crystal, space group, case, method, remark, result, expt.
La5Nb2O12, C2/m, -, DFT-r2SCAN, -, density 5.99 g/cc; energy relative to competing phases 13 meV/atom; cohesive energy per atom 7.03 eV/atom, -
Ag7AuTa4Nb4O24, I4mm, (103) surface, DFT-r2SCAN, perhaps lowered by a distortion, surface energy per unit area 1.18 J/m², -
O3Rb4Sn, Pbca, krypton incorporated on the rubidium sublattice, "r2SCAN+rVV10, against HSE06's band edges", -, EA − EV 0.86 eV; ionisation energy of the defect's deepest level with respect to the closer band edge 0.86 eV, -
Cl5LaSr (100), C2/c, -, DFT-r2SCAN, -, surface energy per unit area 0.21 J/m², -
BeCN2, I-4m2, -, r2SCAN+rVV10, -, shear modulus 37 GPa; E 102 GPa, -
Mg3MnTe4, P-4m2, "neutral tellurium vacancy, Te-rich chemical potentials", r2SCAN+rVV10, -, E_form 3.90 eV, -
GaO3Si, I41/a, -, DFT-HSE06, -, calculated Eg (direct) 4.44 eV, -
CNb2S MAX phase, P63/mmc, -, DFT-PBEsol, -, heat of formation -0.93 eV/atom, -
Ge4Sc2Zr3, P41212, -, DFT-r2SCAN, -, bulk modulus B0 113 GPa, -
SrAlSiN3, P21, -, DD-r2SCANH with spin-orbit coupling, -, offset of the lowest direct gap above the band gap computed with DD-r²SCANH 0.12 eV, -
GeRhTi (121), Ima2, -, DFT-r2SCAN, -, surface energy per unit area 1.87 J/m², -
Cs2Zr(BO3)2, R-3m, -, DFT-HSE06, -, calculated Eg (direct) 5.22 eV, -
ordered Ga0.5Al0.5O, R-3m, -, r2SCAN+rVV10, -, density 5.22 g/cc; energy relative to competing phases 88 meV/atom; cohesive energy per atom 5.59 eV/atom; density of states at the Fermi level 0.01 per eV per atom, -
Ga2O9Y4, P21/c, -, DFT-HSE06, -, calculated electronic band gap 5.36 eV, -
Ba2P3Pd3 (116), Immm, -, DFT-r2SCAN, "on (116), S next to Ba, H to Pd", "Ea(H2S* dissociation, r2SCAN) 0.00 eV; energy of dissociatively adsorbed H2S with adjacent fragments, using the r²SCAN functional -0.83 eV; transition-state (TS) energy for H2S splitting at the r2SCAN level -0.716 eV", -
Mg2N3V, Cmc21, -, "r2SCAN, without spin-orbit coupling, over all directions", -, electron effective mass 1.46 m_0, -
CuTaO3, R-3c, -, DFT-HSE06, -, volume 11.0 Å³/atom, -
C3O2Ti6, C2/m, -, DFT-r2SCAN, -, density 4.98 g/cc; energy relative to competing phases -40 meV/atom; cohesive energy per atom 6.83 eV/atom; density of states at the Fermi level 0.31 per eV per atom, -
Cu4Hf3Si2 (21-30), P-62m, -, DFT-PBEsol, -, surface energy per unit area 2.35 J/m², -
Pb2MgReO6, Fm-3m, -, DFT-r2SCAN, -, heat of formation -1.80 eV/atom, -
O4SiTi, F-43m, boron incorporated on the silicon sublattice, "r2SCAN, against HSE06's band edges", -, EA − EV 1.93 eV; ionisation energy of the defect's deepest level with respect to the closer band edge 1.93 eV, -
GeHfO4, I41/a, -, DFT-HSE06, -, calculated Eg (direct) 6.40 eV; calculated E_gap with SO coupling 6.22 eV; density 8.46 g/cc; energy relative to competing phases -17 meV/atom, -
Sr3MnTi2O9, P-3m1, -, r2SCAN+U, -, total magnetic moment per atom 0.00 Bohr magnetons per atom, -
Y4As3, I-43d, -, DFT-r2SCAN, -, bulk modulus B0 70 GPa, -
CdO3Sr2, Immm, -, DFT-r2SCAN, -, shear modulus 48 GPa; E 125 GPa, -
NdO3Sc, Pnma, -, TASK, 4f levels left out, calculated electronic band gap 5.58 eV, "NdO3Sc (Pnma): band gap 5.52 eV (film, ellipsometry)"
Cu2InBS4, I-4, -, "HSE06 with spin-orbit coupling where it matters, at 300 K", -, "m*_DOS,h (HSE06) 3.41 m_0", -
alpha-Co2O7P2, -, -, DFT-HSE06, -, volume 11.1 Å³/atom, "Co2O7P2 (C2/m): volume 11.36 Å³/atom (298 K, diffraction)"
wurtzite-stannite Cu2CdGeS4, Pmn21, -, HSE06+D3, -, volume 19.3 Å³/atom, volume 19.85 Å³/atom (diffraction)
Au2Cs2S4Sn, Fddd, -, r2SCAN+rVV10, -, shear modulus 9 GPa; E 23 GPa, -
Bi2La2O12Ti3, Aea2, -, DFT-r2SCAN, -, density 7.00 g/cc; energy relative to competing phases -10 meV/atom; cohesive energy per atom 6.19 eV/atom, -
Ba2BiF2, I4/mmm, -, DFT-r2SCAN, -, shear modulus 18 GPa; E 46 GPa, -